Formula, Symmetry, Case, Method, Result, expt.
tetragonal IrO₂ (iridium oxide), "P4₂/mnm, tetragonal", -1% [001] uniaxial strain, r²SCAN, lattice constant a 4.503 Å; lattice constant c 3.130 Å; density 11.73 g/cm³; mean distance to the nearest neighbour 1.958 Å; shortest distance from Ir to its first shell of neighbours 1.958 Å; longest distance from Ir to its first shell of neighbours 1.988 Å, "unstrained IrO2 (P42/mnm): a = 4.498 Å (powder, X-ray diffraction); unstrained IrO2 (tetragonal, P42/mnm): density 11.7 g/cm³ (298 K)"
rhombohedral PbSi₄C₃Ge₂, "R3m, rhombohedral", pressurized to 8 GPa, r2SCAN+rVV10, lattice constant a 3.097 Å; lattice constant c 51.00 Å; density 5.891 g/cm³; mean distance to the nearest neighbour 2.060 Å; shortest distance from Pb to its first shell of neighbours 2.356 Å; longest distance from Pb to its first shell of neighbours 2.356 Å, -